First-principles data

PBEsol gives AlNb(11$\bar{2}$0) surface [P$\bar{6}$m2, no. 187] (slab thickness = 5.9 Å) (remark: doubtful: it includes the strain energy of another functional's geometry) a surface energy of 1.96 J/m².

LDA gives Ti2NbN3 [P-3m1] (remark: doubtful: it includes the strain energy of another functional's geometry) an energy of formation of -2.16 eV per atom.

As measured, ZrO2 (P21/c) has a smallest direct gap of 5.3 eV (monoclinic, electron energy loss spectroscopy). PBE predicts that monoclinic ZrO2 [P21/c] has a calculated smallest direct gap of 3.710 eV.

PBE gives a neutral silicon-on-germanium antisite defect (next to 2 Pb and 2 Si) in PbSi$_{3}$Ge$_{4}$ [P$\bar{4}$m2, no. 115] (32-atom supercell, referenced to the pure elements) (remark: doubtful: it includes the strain energy of another functional's geometry) a defect formation energy of 0.09 eV.

HSE06@PBE gives β-Ge$_{3}$N$_{4}$ [P6$_{3}$/m, no. 176] a calculated smallest direct gap of 3.717 eV.

SCAN predicts that CoFeMo$_{2}$Cr$_{2}$B$_{4}$ [P2/m, no. 10] has a density of states within about 0.4 eV of the Fermi level of 0.492 states/eV per atom, a spin polarisation near the Fermi level of 13.90 % and a largest spin moment on one atom of 1.893 μB.

r2SCAN gives ordered Cd$_{0.5}$Zn$_{0.5}$Se(11$\bar{2}$0) surface [R3m, no. 160] (slab thickness = 8.3 Å) a mean distance to the nearest neighbour of 2.464 Å, a distance between the film's outermost nuclei of 6.985 Å and a shortest distance between two atoms of 2.389 Å.

PBE predicts that a substitutional chromium impurity at the tantalum site in TaSiC$_{2}$ [P6$_{3}$mc, no. 186] (on 1 of 8 sublattice sites) has a lattice constant a of 3.200 Å, a lattice constant c of 11.05 Å, a mean distance from the doped site to its 4 nearest neighbours of 2.007 Å and a change in volume per atom of -1.482 %.